| Formula | Symmetry | System | experimental value | Theory | Remark | Result |
|---|---|---|---|---|---|---|
| CuAl | Pm-3m | - | - | AM05 | - | DOS near EF (about ±0.2 eV) 0.342 states/eV per atom |
| S3 Se3 Sn2 V1 | P3m1 | - | - | PBE+D3(BJ) | - | DOS near EF (about ±0.2 eV) 0.245 states/eV per atom; spin polarization around the Fermi energy 74.61 %; largest local magnetic moment (spin contribution) 1.197 μ_B |
| C3 Mo1 W2 | P-6m2 | - | - | MS2 | - | DOS near EF (about ±0.2 eV) 0.169 states/eV per atom |
| rock-salt yttrium arsenide | Fm-3m | - | - | BLYP | - | DOS near EF (about ±0.2 eV) 0.093 states/eV per atom; arithmetic mean of the Voigt and Reuss shear moduli 49.14 GPa; E_Hill 119.6 GPa; stiffness matrix element C11 156.7 GPa; stiffness matrix element C12 27.20 GPa; stiffness matrix element C44 40.80 GPa |
| copper gallium oxide | R3m | biaxial ε∥ = -3%, (0001) plane | - | PBEsol | - | DOS near EF (about ±0.2 eV) 0.385 states/eV per atom; average Fermi velocity 1.367 10⁵ m/s; strain energy 12.75 meV atom⁻¹; average in-plane stress (σxx + σyy)/2 (tensile > 0) -4.707 GPa |
| Se4 Sn3 Te2 | C2/m | P = 1.5 GPa | - | PBE+rVV10L | doubtful | DOS near EF (about ±0.2 eV) 0.136 states/eV per atom |
| SnGeSi | P3m1 | +2.4% uniaxial strain along [0001], other dimensions held | - | PBE | - | DOS near EF (about ±0.2 eV) 0.054 states/eV per atom; strain energy 5.365 meV atom⁻¹; uniaxial stress (+ tensile, − compressive) 2.721 GPa |
| Si1 V1 | Cmmm | - | - | PBEsol | - | DOS near EF (about ±0.2 eV) 0.714 states/eV per atom; average Fermi velocity 4.483 10⁵ m/s |
| Mo1 S3 Se1 Ta1 | P3m1 | biaxial ε∥ = +3%, (0001) plane | - | r2SCAN+rVV10 | - | DOS near EF (about ±0.2 eV) 0.415 states/eV per atom |
| Pt3PdGe2Si2 | Pm | +0.8% uniaxial strain along [001] | - | PBEsol | - | DOS near EF (about ±0.2 eV) 0.250 states/eV per atom; strain energy 0.379 meV atom⁻¹; uniaxial stress (+ tensile, − compressive) 1.194 GPa |
| Mo3 N4 Ti1 | R-3m | cell parameters taken from Zr3TiN4 | - | LDA | - | DOS near EF (about ±0.2 eV) 0.741 states/eV per atom |
| ordered TiS1.5Se0.5 | - | two-dimensional structure, cell parameters taken from Mo2S3Se | - | PBEsol | doubtful | DOS near EF (about ±0.2 eV) 0.291 states/eV per atom |
| Au3 Zn1 | Pm-3m | - | - | PBEsol | - | DOS near EF (about ±0.2 eV) 0.320 states/eV per atom; average Fermi velocity 9.726 10⁵ m/s; arithmetic mean of the Voigt and Reuss shear moduli 22.04 GPa; E_Hill 63.19 GPa; stiffness matrix element C11 176.7 GPa; stiffness matrix element C12 150.3 GPa |
| Ag2 Al1 Mg1 | Fm-3m | - | - | PBEsol | - | DOS near EF (about ±0.2 eV) 0.207 states/eV per atom; average Fermi velocity 13.13 10⁵ m/s |
| B3 Fe1 N4 | P-6m2 | P = 1.5 GPa | - | LDA | - | DOS near EF (about ±0.2 eV) 0.164 states/eV per atom |
| NbWS4 | Cm | - | - | r2SCAN+rVV10 | - | DOS near EF (about ±0.2 eV) 0.411 states/eV per atom |
| ordered Sr0.5Ca0.5CuO2 | P4/mmm | (001) plane strained biaxially by +1%, remaining dimensions unchanged | - | PBE | - | DOS near EF (about ±0.2 eV) 0.193 states/eV per atom; strain energy 3.132 meV atom⁻¹; average in-plane stress (σxx + σyy)/2 (tensile > 0) 3.644 GPa |
| As1 In1 Mn3 Ti3 | Amm2 | - | - | r2SCAN | doubtful | DOS near EF (about ±0.2 eV) 0.623 states/eV per atom; spin polarization around the Fermi energy 3.20 %; largest local magnetic moment (spin contribution) 3.207 μ_B |
| ordered In1.5Al0.5NSb | Cmm2 | - | - | SCAN | - | DOS near EF (about ±0.2 eV) 0.254 states/eV per atom |
| CoB | Pnma | +1.6% biaxial strain in the (001) plane | - | PBE | doubtful | DOS near EF (about ±0.2 eV) 0.200 states/eV per atom |
| ordered Si0.5Sn0.5 | P3m1 | - | - | PBE+SOC | - | DOS near EF (about ±0.2 eV) 0.179 states/eV per atom |
| Sn2GeSi | Pmm2 | - | - | LDA | doubtful | DOS near EF (about ±0.2 eV) 0.084 states/eV per atom |
| Hf1 Si1 Ti1 | P6_3/mmc | biaxial ε∥ = -1.2%, (0001) plane | - | PBEsol | doubtful | DOS near EF (about ±0.2 eV) 0.368 states/eV per atom |
| Ni1 Pt1 | R-3m | - | Ni0.5Pt0.5 (alloy, Fm-3m): ordered moment = 0.28 μB (for Ni, magnetic diffuse neutron scattering) | r2SCAN | - | DOS near EF (about ±0.2 eV) 0.943 states/eV per atom; average Fermi velocity 4.320 10⁵ m/s; spin polarization around the Fermi energy -63.89 %; largest local magnetic moment (spin contribution) 0.894 μ_B |
| Co1 Ge1 Pt1 Si1 | Pm | biaxial ε∥ = -1.5%, (100) plane | - | PBE | - | DOS near EF (about ±0.2 eV) 0.281 states/eV per atom |
| Br3 Cl3 Cs2 Os1 | Fmm2 | - | - | r2SCAN | - | DOS near EF (about ±0.2 eV) 0.311 states/eV per atom; spin polarization around the Fermi energy -99.90 %; largest local magnetic moment (spin contribution) 1.549 μ_B |
| C5 Si4 Ta1 | P3m1 | - | - | revTPSS | - | DOS near EF (about ±0.2 eV) 0.262 states/eV per atom |
| PtCoB2 | I-4m2 | on the lattice of FeCoB2 | - | PBE | - | DOS near EF (about ±0.2 eV) 0.265 states/eV per atom |
| PbCdSSe | Pmm2 | - | - | revPBE | - | DOS near EF (about ±0.2 eV) 0.044 states/eV per atom |
| Ta2WMoP4 | Pmm2 | +0.5% uniaxial strain along [100] | - | SCAN | - | DOS near EF (about ±0.2 eV) 0.429 states/eV per atom |
| ordered W0.25Mo0.75 | Cmmm | uniaxial strain ∥ [010]: -4.5% | - | PBE | - | DOS near EF (about ±0.2 eV) 0.611 states/eV per atom; average Fermi velocity 7.263 10⁵ m/s |
| Nb | Im-3m | - | melting point = 2740 K (bcc) | PBEsol | - | DOS near EF (about ±0.2 eV) 1.488 states/eV per atom; average Fermi velocity 5.719 10⁵ m/s; m.p. 2627 K |